Calculated properties

beta-GaAlO₃(100) slab, 5.9 Å thick by PBE0@PBE => computed min. direct gap 5.458 eV; vs experimental value: GaAlO3 (alloy, R-3c): band gap = 6.45 eV (film, XPS energy-loss onset)
monoclinic W₂S₃Se (Cm, #8) by HSE06 => computed min. direct gap 2.130 eV
beta-Ga₂O₃(100) slab (C2/m, #12), 6.0 Å thick by PBE => computed min. direct gap 2.276 eV; vs experimental value: bulk Ga2O3 (β, C2/m): smallest direct gap = 4.9 eV (ARPES)
w-BN(10-10) slab (P6₃mc, #186), 13.3 Å thick by PBE0@PBE => computed min. direct gap 6.981 eV; vs experimental value: BN (hexagonal (layered), P63/mmc): smallest direct gap = 6.42 eV (film, 300 K, photocurrent excitation spectroscopy)
orthorhombic Sn₂SSe(100) slab (Pmn2₁, #31), 4.1 Å thick by HSE06 => computed min. direct gap 1.585 eV
monoclinic MgZnCl₄ (C2/m, #12), 2D slab, 1-layer by PBE0@PBE => computed min. direct gap 6.966 eV
HfSnS4 (C2/m), sheet, 3 layers by PBEsol (remark: doubtful: the gap is so narrow that the bands may be crossed or inverted) => computed min. direct gap 0.759 eV
monoclinic CdBiS₂Br(100) slab (C2/m, #12), 13.2 Å thick by LDA => computed min. direct gap 0.820 eV